First-principles data

A Hg vacancy (V_Hg) in monoclinic Cu2HgSiTe3Se (space group No. 8) was studied in r²SCAN+rVV10 with HSE06 band edges, where its acceptor ionization energy (0/1-) equals 0.02 eV, its charge-state transition level (0/1-) under the CBM equals 0.68 eV, its charge-state transition level (1-/2-) referenced to the VBM equals 0.08 eV and its charge-state transition level (1-/2-) under the CBM equals 0.62 eV.
Within HSE06, a disordered solid solution of Ba0.5Sr0.5MoO4 (space group No. 88) is found to have a calculated bandgap energy of 5.4 eV. Experimentally, Ba0.5Sr0.5MoO4 (alloy, I41/a) has a band gap of 4.71 eV (nanostructure, UV-visible absorption).
BiUSe4 (space group C2/m) was studied in r²SCAN+rVV10, where its E_form equals -0.9 eV atom⁻¹.
Within r²SCAN+U, tetragonal BaYMn2O5 (space group No. 123) is found to have a dNN(Mn–O) of 2.00 angstrom, a dNN(Y–O) of 2.42 angstrom and a dNN(Ba–O) of 2.78 angstrom.
Within r2SCAN, a neutral O vacancy (V_O) in Ruddlesden–Popper BaLa2In2O7 (4g (0.3, 0.7, 0), oxygen-rich growth) is found to have an E_form of 4.2 eV.
The (001) surface of MoSi2-type Hf2Cu (space group I4/mmm) (ending in half a plane of Cu over Hf) was studied in r2SCAN, where its surface energy γ equals 1.9 J m-2.
A Ge vacancy (V_Ge) in tetragonal ZnGa2GeN4 (space group No. 121) was studied in r²SCAN with HSE06 band edges (remark: further charges may be stable), where its number of unpaired electrons (q = +4) equals 0.00, its number of unpaired electrons (q = +3) equals 1, its number of unpaired electrons (q = +2) equals 0.00, its number of unpaired electrons (q = +1) equals 1, its number of unpaired electrons (q = 0) equals 0.00 and its number of unpaired electrons (q = -1) equals 3.
Bi on Ag's site in AgBi3O2(PO4)2 (space group P1) was studied in r²SCAN with HSE06 band edges (remark: further charges may be stable), where its number of unpaired electrons (q = +2) equals 0.00 and its number of unpaired electrons (q = +1) equals 1.
A (110)-oriented surface of cubic Ga3AlP4 (space group No. 215) (GaAlP2 termination above Ga2P2, from the bulk band edges) was studied in r2SCAN, where its ionisation energy equals 5.6 eV.
A (11-21)-oriented surface of hexagonal CrPdP (space group No. 189) (2 P termination above 2 Cr and, on the other side, P termination above Pd) was studied in r2SCAN, where its average surface energy equals 1.14 J m-2 and its mean direction-averaged surface stress (tensile positive) equals 1.8 N/m.
Within r2SCAN, the (0001) surface of YGa2 (space group P6/mmm) (ending in Y over 2 Ga) is found to have a work function φ of 3.6 eV.
An O vacancy (V_O) in trigonal Sr3P6O6N8 (space group No. 147) was studied in DD-RSH-CAM, where its charge-state transition level (2+/1+) referenced to the VBM equals 1.53 eV, its charge-state transition level (2+/1+) under the CBM equals 5.84 eV, its charge-state transition level (1+/0) referenced to the VBM equals 2.05 eV and its donor ionization energy (1+/0) equals 5.32 eV.
Interstitial H in CsHoZnTe3 (space group Cmcm) (in the growth that favours it most) was studied in r²SCAN+rVV10 with HSE06 band edges (remark: further charges may be stable), where its formation energy for EF in the middle of the band gap equals 1.93 eV.
Within r²SCAN with HSE06 band edges, F at the Te position (F_Te) in orthorhombic PtSnTe (space group No. 29) (optimal growth conditions for forming the defect) (remark: further charges may be stable) is found to have a formation energy for EF in the middle of the band gap of 1.18 eV.
Within r²SCAN+rVV10 with HSE06 band edges, Mg at the La position (Mg_La) in monoclinic CaLaAgTe3 (space group No. 11) (optimal growth conditions for forming the defect) is found to have a defect formation energy ΔHD,q (q = 0, EF = EV) of 1.55 eV and a defect formation energy ΔHD,q (q = -1, EF = EV) of 1.58 eV.
Within HSE06, a (100)-oriented surface of cubic ErPtSb (space group No. 216) (ErSb termination above Pt, from the bulk band edges) (remark: 4f levels left out) is found to have an electron affinity of 2.8 eV.